First-principles data

cubic Ni3O4 (Fd-3m)
functional: GGA-PBE
volume per atom: 9.6 Å³ per atom

orthorhombic Bi2Ca (Cmcm)
functional: r2SCAN meta-GGA
volume per atom: 31.3 Å³ per atom
observed: volume 30.82 Å³/atom (diffraction)

rucklidgeite (Bi2PbTe4)
functional: rVV10
volume per atom: 36.0 Å³ per atom

alpha-GeTe
functional: GGA-PBEsol
volume per atom: 26.0 Å³ per atom
observed: GeTe (Fm-3m): volume 27.27 Å³/atom (diffraction)

tetragonal NbZrPbBaO6 (I4/mmm)
functional: GGA-PBEsol
volume per atom: 13.9 Å³ per atom

GdCo4Ni (Cmmm)
functional: GGA-PBEsol
volume per atom: 13.3 Å³ per atom

orthorhombic ordered Sn0.1875Si0.1875Ge0.625 (Imm2)
functional: PET-OMat-S (machine-learned potential)
volume per atom: 25.4 Å³ per atom

rhombohedral ordered ZnSe0.2Te0.8 (R3m)
functional: r2SCAN meta-GGA
volume per atom: 27.4 Å³ per atom

monoclinic Al3GaIn2Sb6 (Cm)
functional: optB88-vdW
volume per atom: 32.5 Å³ per atom

trigonal Sc3In2Ga3BAl3N12 (P3)
functional: r²SCAN+D3(BJ)-ATM
volume per atom: 11.8 Å³ per atom

ZrTa2Ga9 (C2/m)
functional: GGA-PBE
volume per atom: 16.6 Å³ per atom

Co (Fm-3m)
functional: GGA-PBE
volume per atom: 11.0 Å³ per atom
observed: volume 11.13 Å³/atom (291 K, diffraction)

GeScBiTe4 (I-4m2)
functional: PET-OMAD-S (machine-learned potential)
volume per atom: 30.6 Å³ per atom

orthorhombic SnMgCaPBr3 (Pmmm)
functional: SCAN
volume per atom: 27.5 Å³ per atom

hexagonal ZrN (P63/mmc)
functional: PET-MAD-S 1.6 (machine-learned potential)
volume per atom: 12.0 Å³ per atom
observed: ZrN (Fm-3m): volume 11.99 Å³/atom (diffraction)

rhombohedral ordered Si0.5Ge0.5 (R-3m)
functional: GGA-PBE
volume per atom: 22.1 Å³ per atom

monoclinic TiCs2BrI2Cl3 (Cm)
functional: optB88-vdW
volume per atom: 35.4 Å³ per atom

orthorhombic Mg2Ca2LiB3N6 (Fmmm)
functional: r2SCAN meta-GGA
volume per atom: 11.3 Å³ per atom

trigonal Ge3SSeTe (P3m1)
functional: SevenNet-l3i5 (machine-learned potential)
remark: doubtful: it relaxed to a cell whose proportions differ from the given one's by over 8%
volume per atom: 24.6 Å³ per atom

hexagonal Al3Lu (P63/mmc)
functional: MACE-MPA-0 (machine-learned potential)
volume per atom: 18.7 Å³ per atom

CoPd2Ni (R3m)
functional: EAM (force field)
volume per atom: 13.2 Å³ per atom

tetragonal Fe2PBr (P4mm)
functional: PBE+D3(BJ)
volume per atom: 17.5 Å³ per atom

monoclinic Sn2Pb3Se5 (C2/m)
functional: GGA-PBEsol
volume per atom: 27.6 Å³ per atom

Tm4CdHgS8 (F-43m)
functional: MACE-MPA-0 (machine-learned potential)
volume per atom: 25.3 Å³ per atom

monoclinic AlGa5SbAs5 (P2)
functional: MACE-MPA-0+D3(BJ) (machine-learned potential)
volume per atom: 23.7 Å³ per atom

rhombohedral In3AlGa4O12 (R3)
functional: MACE-MPA-0 (machine-learned potential)
volume per atom: 11.0 Å³ per atom

orthorhombic AlCrO2Cl2 (Pmm2)
functional: r²SCAN+rVV10
volume per atom: 15.3 Å³ per atom

rhombohedral CuAl (R-3m)
functional: GGA-PBEsol
volume per atom: 13.3 Å³ per atom
observed: CuAl (C2/m): volume 14.03 Å³/atom (diffraction)

monoclinic Sn4S5Te2Se (Cm)
functional: PET-OMat-S (machine-learned potential)
volume per atom: 27.4 Å³ per atom

orthorhombic CrB
functional: GGA-PBEsol
volume per atom: 8.2 Å³ per atom
observed: volume 8.55 Å³/atom (diffraction)

pyrite PdSe2
functional: PET-OMat-S (machine-learned potential)
volume per atom: 20.6 Å³ per atom
observed: PdSe2 (Pbca): volume 21.20 Å³/atom (diffraction)

orthorhombic V2HfC3 (Immm)
functional: GGA-PBEsol
volume per atom: 10.0 Å³ per atom